Calculated properties

ordered K0.25Na0.75I (Cmmm); r2SCAN-L; cell volume per atom 35.7 A^3/atom
Mg3HfAu4 (P4/mmm); MACE-MPA-0 (machine-learned potential); cell volume per atom 18.4 A^3/atom
Cd4SeTeS2 (Amm2), -1.6% biaxial strain parallel to (100); PBEsol; cell volume per atom 27.2 A^3/atom
MgSc2Fe (P4/mmm); PBEsol; cell volume per atom 18.8 A^3/atom
Fe4CoSb4 (I4/m); MACE-MPA-0 (machine-learned potential); cell volume per atom 18.1 A^3/atom
C6H2B2Cl2S4 (P-1), at a pressure of 2 GPa; rVV10; cell volume per atom 15.0 A^3/atom
Ga2AlN2Sb (P3m1); PET-MAD-S 1.6 (machine-learned potential); cell volume per atom 16.2 A^3/atom
ferric bromide (R-3); r2SCAN+rVV10 (remark: not the ground state); cell volume per atom 27.3 A^3/atom
SrPtSn2Ge (I4mm); PET-OMat-S (machine-learned potential); cell volume per atom 25.0 A^3/atom
C10H7N3 (P-1), -1.2% biaxial strain parallel to (010); PET-MAD-S 1.6+D3(BJ) (machine-learned potential); cell volume per atom 10.2 A^3/atom; vs observed: unstrained C10H7N3 (P-1): volume 10.56 Å³/atom (293 K, diffraction)
CaRh3Ga2 (P6/mmm); LDA; cell volume per atom 16.4 A^3/atom
FrCs3H4O4 (P1), P1 ordered phase, 45% dissimilar pairs; PET-MAD-S 1.6 (machine-learned potential); cell volume per atom 18.8 A^3/atom
Ni2SnSb (P-6m2); TPSS; cell volume per atom 16.9 A^3/atom
Cr8Ru (I4/mmm); r2SCAN; cell volume per atom 11.6 A^3/atom
Ti3MoRu3Co (P4mm), +2% biaxial strain parallel to (100); PBEsol; cell volume per atom 14.2 A^3/atom
Ag3SiTe4 (I-42m); PBEsol; cell volume per atom 29.4 A^3/atom
AlB4Sb3As2 (R3m); r2SCAN; cell volume per atom 18.2 A^3/atom
LaPtSbO6 (P312); TM; cell volume per atom 14.0 A^3/atom
ordered Sr1.5Ca1.5Zn (Pmma); PET-OMat-S (machine-learned potential); cell volume per atom 37.6 A^3/atom
Lu3InC (Pm-3m); PET-OMat-S (machine-learned potential); cell volume per atom 21.8 A^3/atom
sodium hexafluorotantalate (P42/mcm); r2SCAN; cell volume per atom 13.7 A^3/atom
Cu4ZnCdSi2S4Se4 (P1); MACE-MPA-0 (machine-learned potential); cell volume per atom 20.8 A^3/atom
iridium(IV) fluoride (Fdd2); PBEsol; cell volume per atom 13.0 A^3/atom
Ru7Co (R-3m); r2SCAN (remark: doubtful); cell volume per atom 13.8 A^3/atom
LuFeC2 (P4/nmm); r2SCAN; cell volume per atom 11.1 A^3/atom
MgHf2Pt4Zn (R-3m), +1.2% uniaxial deformation along [0001]; PBEsol; cell volume per atom 16.5 A^3/atom
Ti2VTe4 (P-1); PBEsol; cell volume per atom 22.6 A^3/atom
CaVCrB6 (Imm2), +1.6% biaxial strain parallel to (001); HSE06; cell volume per atom 9.5 A^3/atom
SrCu2SiS4 (P-42c), at a pressure of 4.5 GPa; HSE06; cell volume per atom 20.2 A^3/atom
L12 TiPd3 (Pm-3m); rVV10; cell volume per atom 15.4 A^3/atom; vs observed: volume 13.94 Å³/atom (diffraction)
LuCo (Cmcm); r2SCAN; cell volume per atom 18.4 A^3/atom
Cu2CdGeTe4 (Ama2); r2SCAN; cell volume per atom 28.8 A^3/atom